formula  space group  system  theory  remark  cell volume per atom [A^3/atom]  experiment
LaAlGe  P6/mmm, no. 191  -  r²SCAN  -  25  LaAlGe (I41md): volume = 23.23 Å³/atom (diffraction)
BaIrNiCu  R3m, no. 160  -  HSE06  -  21  -
Cd2Hg3STe4  Cm  -0.8% uniaxial strain along [010]  LDA  -  32  -
SnBrI3  P21, no. 4  at p = 3 GPa  r2SCAN+D3(BJ)  doubtful  36  -